Crystal; Symmetry; Functional; Result; experimental value
FeSiO3(OH); Pm; r²SCAN; "crystal density 4.38 g cm⁻³; formation energy with respect to competing phases 179 meV/atom; E_coh 5.23 eV per atom"; -
VLiF6; #148; r2SCAN+U; "crystal density 2.97 g cm⁻³; formation energy with respect to competing phases -61 meV/atom"; -
LiMgN; I-4; HSE06; calculated smallest direct gap 3.56 eV; LiMgN (alloy, Fm-3m): band gap = 3.2 eV (photoacoustic spectroscopy)
Cs5BrCl4; Cmm2; PBE; E_form -1.91 eV per atom; -
PtCs2As2; #63; HSE06 with spin-orbit coupling; "difference between the direct and fundamental band gaps (HSE06+SOC) 0.22 eV; HSE06 band gap reduction due to spin-orbit coupling 0.01 eV"; -
LuC; Fm-3m; r²SCAN; "crystal density 10.72 g cm⁻³; E_coh 6.22 eV per atom; density of states at the Fermi level 0.65 per eV per atom"; -
Be6Ni21Hf2; #225; r²SCAN; calculated band gap 0.00 eV; -
β-Li2TiO3; C2/c; GW (G0W0@r2SCAN); calculated band gap 5.34 eV; -
OsCa3KO6; #167; r²SCAN; magnetization M 0.00 Bohr magnetons per atom; -
Co4O11As2; #2; r2SCAN+U; E_form -1.26 eV per atom; -
ReNa4O4N; #79; r²SCAN; E_form -1.64 eV per atom; -
NiCsCl3; #194; r2SCAN+U; "shear modulus 9.9 GPa; Young's modulus E 25 GPa"; -